Task: estimate the the study of a defect (r²SCAN+rVV10, against HSE06's band edges, with one trapped carrier's self-interaction removed) result for Al incorporated on the Ge sublattice in beta-GeS$_2$ [P2$_1$/c].
Answer: defect's formation energy in mid-gap, under the growth that favours it 0.36 eV

Task: estimate the DFT-r2SCAN result for the (112) surface of TiTa2B4 [Immm].
Answer: adsorption energy of whole H2 in r2SCAN -0.49 eV

Task: estimate the RPBE result for the hexagonal YSi$_2$(10$\bar{1}$1) surface.
Answer: adsorption energy of whole N2 in RPBE -0.11 eV

Q: What does r²SCAN+rVV10 give for ottemannite Sn$_2$S$_3$ [Pnma]?
A: The calculated band gap is 0.82 eV.
When it is measured, the band gap is 1.1 eV (single crystal, XPS and inverse photoemission).

Task: estimate the DFT-r2SCAN result for Cu$_3$O$_2$(BO$_3$) [P2$_1$/c].
Answer: largest atomic moment 0.59 μB, magnetisation 0.00 T and lead of parallel spins over the best other order -14 meV per magnetic atom

Task: estimate the DFT-r2SCAN result for the Pd$_5$Ga$_3$(201) surface [Pbam] (remark: on (201), next to Pd).
Answer: barrier to splitting adsorbed H2S in r2SCAN 0.27 eV, energy of H2S's fragments side by side in r2SCAN -1.08 eV and transition-state energy for splitting H2S in r2SCAN -0.367 eV

Task: estimate the r²SCAN+rVV10 result for CaGaN [P4/nmm] (remark: metallic, and in good metals electrons carry most of the heat).
Answer: electronic thermal conductivity by Wiedemann Franz at 300 K (r2SCAN) 52.00 W/(m K), Debye mean of the sound speeds 4.07 km/s, highest sound speed in any direction 7.27 km/s, lowest sound speed in any direction 3.51 km/s, acoustic impedance of a polycrystal 27.0 MRayl and least lattice thermal conductivity at 300 K by Cahill's model 1.04 W/(m K)

Q: What does DFT-r2SCAN give for ZrTc$_2$ [P6$_3$/mmc]?
A: The density is 9.34 g/cm³, the energy above competing phases is -47 meV/atom, the cohesive energy is 6.42 eV/atom and the states at Fermi level is 0.90 per eV per atom.